Computed values

DFT-LDA run on NbIrGe (#62), compare: structure finished: volume in LDA = 15.08 Å³ per atom, formation energy in LDA = -0.576 eV per atom; vs observed: volume = 15.52 Å³/atom (diffraction)
DFT-LDA run on TbPdAs (#62), compare: elements (remark: 4f levels left out) finished: volume in LDA = 18.15 Å³ per atom, formation energy in LDA = -1.266 eV per atom
DFT-LDA run on CaPd4Te2 (#136), compare: mixture finished: volume in LDA = 18.65 Å³ per atom, formation energy in LDA = -0.659 eV per atom
DFT-LDA run on SrCu2O2 (#141), compare: mixture finished: volume in LDA = 13.70 Å³ per atom, formation energy in LDA = -1.579 eV per atom
DFT-LDA run on AlB2-type manganese diboride, compare: mixture finished: volume in LDA = 7.17 Å³ per atom, formation energy in LDA = -0.284 eV per atom, largest moment on an atom in LDA = 1.86 μB; vs observed: volume = 7.93 Å³/atom (diffraction), formation enthalpy = -63.3 kJ/mol (298 K, solution calorimetry)